Cs2LiAlCl6 (Fm-3m) by PBEsol -> volume per atom 24.8 Å3/atom
Pt<sub>3</sub>Rb<sub>2</sub>S<sub>4</sub> (Fmmm) by r²SCAN+rVV10 -> volume per atom 24.4 Å3/atom [expt.: volume 25.59 Å³/atom (diffraction)]
Be<sub>5</sub>Pd (F-43m) by r²SCAN+rVV10 -> volume per atom 8.8 Å3/atom
VScB<sub>4</sub> (Immm) by r2SCAN -> volume per atom 8.8 Å3/atom
LiPdH (P4/mmm) by vdW-DF-cx -> volume per atom 9.9 Å3/atom
AlBe<sub>2</sub>LiS<sub>4</sub> (I-4) by r2SCAN -> volume per atom 16.7 Å3/atom
TaO(PO4) (Pnma) by r2SCAN -> volume per atom 14.6 Å3/atom [expt.: TaO(PO4) (P21/c): volume 14.08 Å³/atom (diffraction)]
PbF<sub>4</sub> (R-3c) by r²SCAN+rVV10 -> volume per atom 15.9 Å3/atom [expt.: PbF4 (I4/mmm): volume 14.48 Å³/atom (diffraction)]
Pd<sub>2</sub>NaH<sub>2</sub> (I4/mmm) by r2SCAN -> volume per atom 10.9 Å3/atom
Cs<sub>3</sub>AsO<sub>4</sub> (Imm2) by PBE0 -> volume per atom 24.4 Å3/atom [expt.: Cs3AsO4 (Pnma): volume 23.30 Å³/atom (diffraction)]
ZnLiKO<sub>2</sub> (Pnma) by r2SCAN -> volume per atom 13.6 Å3/atom
Ba2PbI6 (Immm) by r²SCAN+rVV10 -> volume per atom 44.5 Å3/atom
Na<sub>2</sub>CO<sub>3</sub> (C2) by r2SCAN -> volume per atom 11.2 Å3/atom [expt.: Na2CO3 (C2/m): volume 11.39 Å³/atom (110 K, diffraction)]
Fe<sub>3</sub>LaO<sub>6</sub> (C2/m) by r²SCAN+U -> volume per atom 13.3 Å3/atom
ZrMgGe (Pnma) by r2SCAN -> volume per atom 18.9 Å3/atom
PtGeTe (Pca2<sub>1</sub>) by r²SCAN+rVV10 -> volume per atom 20.6 Å3/atom
Bi<sub>2</sub>Ir<sub>2</sub>NbSc (I-42d) by r²SCAN+rVV10 -> volume per atom 21.3 Å3/atom
Sr6HgIn4 (P4/mmm) by PBE -> volume per atom 36.6 Å3/atom
ZnCo2O4 (P2/m) by r²SCAN+U -> volume per atom 9.5 Å3/atom
Al<sub>2</sub>AgLi (Fm-3m) by r2SCAN -> volume per atom 15.5 Å3/atom
MgCl<sub>2</sub>O<sub>4</sub> (P-1) by r2SCAN -> volume per atom 14.0 Å3/atom
TlNaTeO<sub>3</sub> (Iba2) by r²SCAN+rVV10 -> volume per atom 17.3 Å3/atom
AlGePo (R-3m) by r²SCAN+rVV10 -> volume per atom 29.6 Å3/atom
Zr3Ge2 (P4/mbm) by r2SCAN -> volume per atom 19.5 Å3/atom
UOCl<sub>4</sub> (I4/m) by r²SCAN+D4 -> volume per atom 27.1 Å3/atom
K<sub>4</sub>OBr<sub>2</sub> (C2/m) by vdW-DF-cx -> volume per atom 28.9 Å3/atom [expt.: K4OBr2 (I4/mmm): volume 31.25 Å³/atom (diffraction)]
CuZrSiP (P4/nmm) by r2SCAN -> volume per atom 15.2 Å3/atom
VRhGe (Pnma) by r2SCAN -> volume per atom 14.6 Å3/atom
TaO2F (Pmma) by HSE06 -> volume per atom 14.9 Å3/atom
Zn<sub>2</sub>Li<sub>2</sub>GeTe<sub>5</sub> (C2) by r2SCAN -> volume per atom 29.7 Å3/atom
Nb3PdAu (I4mm) by r2SCAN -> volume per atom 17.2 Å3/atom
GaTeCl (P3m1) by HSE06+D3 -> volume per atom 29.9 Å3/atom [expt.: GaTeCl (Pnnm): volume 28.80 Å³/atom (diffraction)]